Q: What does HSE give for CrAu4 (C2/m) (under biaxial strain of +3% in the (001) plane)?
A: The density of states within about 0.4 eV of the Fermi level is 0.277 states/eV per atom, the largest spin moment on one atom is 4.110 μB, the energy relative to the unstrained cell is 13.60 meV/atom and the mean in-plane stress, positive in tension is 4.147 GPa.
Measurements on unstrained CrAu4 (Au4X structure, I4/m) find an ordered moment of 3.2 μB (for Cr, literature magnetic measurement).

Q: What does GGA-PBEsol give for Hf3Nb5Ru4 (I4/mmm)?
A: The density of states within about 0.4 eV of the Fermi level is 0.825 states/eV per atom, the highest zone-centre vibration of the computed cell is 222.1 cm⁻¹ and the energy of mixing from Hf2Ru and Nb2Ru in the P4/mmm structure is 39.34 meV/atom.

Task: estimate the GGA-PBEsol result for Ca3YSc2Pt6 (C2).
Answer: density of states within about 0.4 eV of the Fermi level 0.499 states/eV per atom, shear modulus (Hill average) 30.66 GPa, Young's modulus (Hill average) 82.41 GPa, highest zone-centre vibration of the computed cell 234.8 cm⁻¹, energy of mixing from CaYPt2 and CaScPt2 in the Amm2 structure 2.372 meV/atom and Poisson's ratio (Hill average) 0.344

Q: What does HSE give for C4Nb5Mo3 (Cm)?
A: The density of states within about 0.4 eV of the Fermi level is 0.319 states/eV per atom and the energy of mixing from CMo2 and CNb2 in the P-3m1 structure is -25.20 meV/atom.

Task: estimate the rev-vdW-DF2 result for Zr2VCr (R-3m) (on the lattice of Zr2VMo).
Answer: density of states within about 0.4 eV of the Fermi level 1.448 states/eV per atom, spin polarisation near the Fermi level -29.18 % and largest spin moment on one atom 1.850 μB

Task: estimate the r²SCAN result for Ti4Ta4SiGe3 (Amm2).
Answer: density of states within about 0.4 eV of the Fermi level 0.567 states/eV per atom

Task: estimate the DFT-LDA result for V2Se (P4/nmm).
Answer: density of states within about 0.4 eV of the Fermi level 0.781 states/eV per atom

Q: What does rVV10 give for ZrTaAu (P4/nmm)?
A: The density of states within about 0.4 eV of the Fermi level is 0.830 states/eV per atom.